| Formula | Space group | System | Functional | Calculated smallest direct gap [eV] | experiment |
|---|---|---|---|---|---|
| BiSe2 | C2/m | sheet, 2 layers | DFT-LDA | 1.149 | - |
| Ba$_{2}$BrInO$_{3}$ | P4/nmm | (100) slab, 6.4 Å thick film | GGA-PBEsol | 1.514 | - |
| Ba2AuN | R3m | (11-20) surface, 4.0 Å film | GGA-PBEsol | 1.026 | - |
| α-ZrNCl | Pmmn | - | r2SCAN+D3(BJ) | 2.243 | ZrNCl (R-3m): smallest direct gap = 3.4 eV (at an unstated temperature, by optical absorption) |